compound & space group & case & measured & method & remark & result \\
\hline
MgCd$_3$S$_4$ & #38 & - & - & GGA-PBE & - & directionally averaged hole effective mass (harmonic mean) 0.420 m0 \\
CsGeIBr$_2$ & #123 & - & - & r2SCAN+D3(BJ) & - & theoretical E$_g$^dir 0.552 eV \\
cubic BP & - & +1.5% biaxial strain in the (001) plane & unstrained BP (zinc blende, F-43m): highest zone-centre phonon = 794 cm⁻¹ (300 K, Raman scattering) & GFN1-xTB (tight binding) & without LO-TO splitting & maximum zone-center phonon frequency (no LO-TO splitting) 767 cm-1 \\
ScTaNb$_2$Mn$_2$ & #44 & - & - & SevenNet-0 (machine-learned potential) & - & lowest Γ-point phonon frequency excluding acoustic modes (imaginary reported as negative) -40.97 cm-1 \\
ScTlS2 & P63/mmc & +5.4% shear strain between [0001] and [1-100] & - & r²SCAN & - & electron effective mass m* 0.95 m0 \\
HfWO$_4$ & #7 & - & - & MACE-MPA-0 (machine-learned potential) & - & bulk modulus B 186 GPa \\
RuPtO$_4$ & #65 & - & - & GGA-PBE & - & D(E) averaged from about 0.2 eV below to about 0.2 eV above E$_F$ 0.614 states/eV per atom \\
BaCaF$_2$Cl$_2$ & #99 & -0.8% uniaxial strain along [001] & - & DFT-LDA & - & average Poisson strain 0.305 % \\
InGaSe$_2$ & #160 & +1.2% uniaxial strain along [11-20] & - & PBE+D3(BJ) & - & unit-cell edge length a 3.896 Å; c-axis length 24.27 Å; mass per unit volume 5.309 g/cm^3; mean nearest-neighbour (NN) spacing 2.569 Å; shortest bond length from Ga to its first coordination sphere 2.516 Å; longest Ga–X distance (X = first-shell neighbor) 2.617 Å \\
Bi$_8$Te$_9$ & #166 & +0.75% uniaxial strain along [11-20] & unstrained Bi8Te9 (R-3m): a = 4.41, c = 103 Å (diffraction) & PBE+D3(BJ) & - & c-axis length 101.8 Å; mass per unit volume 8.148 g/cm^3; mean nearest-neighbour (NN) spacing 3.100 Å; shortest bond length from Bi to its first coordination sphere 3.053 Å; longest Bi–X distance (X = first-shell neighbor) 3.253 Å; average Poisson strain -0.257 % \\
NiCu4 & R-3m & +2.4% shear strain between [1-100] and [0001] & - & EAM (force field) & - & strain-induced change in total energy 0.973 meV per atom; shear stress σ$_s$ 1.091 GPa \\
alpha-quartz GeO$_2$ & #154 & - & formation enthalpy = -550 kJ/mol, or -1.9 eV/atom (298 K, thermochemical tables) & GGA-PBEsol & doubtful: it includes the strain energy of another functional's geometry & E$_{form}$ -1.62 eV/atom \\